Computed values

| formula | space group | case | theory | remark | result | lab value |
|---|---|---|---|---|---|---|
| Ag2Ga2SSe3 | P1 | P1 order with 50% unlike pairs | r2SCAN meta-GGA | - | DOS near EF (about ±0.4 eV) 0.135 states/eV per atom; energy relative to the ordered C2 structure 145.5 meV/atom | - |
| RbNiO6I | P312 | at 4.5 GPa | DFT-LDA | - | computed min. direct gap 1.222 eV | - |
| monoclinic C4H7I2NS2 | Cc | at 2.5 GPa | PBEsol+D3 | - | mean atomic volume 12.4 Å³ per atom | C4H7I2NS2 (Cc) at ambient pressure: volume = 15.58 Å³/atom (293 K, diffraction) |
| hexagonal VMoN2 | P-6m2 | - | r2SCAN meta-GGA | - | formation energy -0.90 eV per atom | - |
| rhombohedral SrB2MnO6 | R-3 | spins 120° spiral | DFT (PBEsol) | - | magnetic moment 0.00 Bohr magnetons per atom | - |
| cubic W3Au | Pm-3n | - | r2SCAN meta-GGA | - | mean atomic volume 16.0 Å³ per atom | - |
| orthorhombic CrCu3 | Pmmn | - | DFT (PBEsol) | not the ground state | DOS near EF (about ±0.2 eV) 0.728 states/eV per atom; electron spin polarization in an energy window around EF 30.58 %; maximum atom-resolved spin moment 3.004 μ_B | - |
| rhombohedral WPtNi2Al4 | R3m | +1.5% uniaxial strain along [11-20] | r2SCAN meta-GGA | - | computed band gap 0.00 eV | - |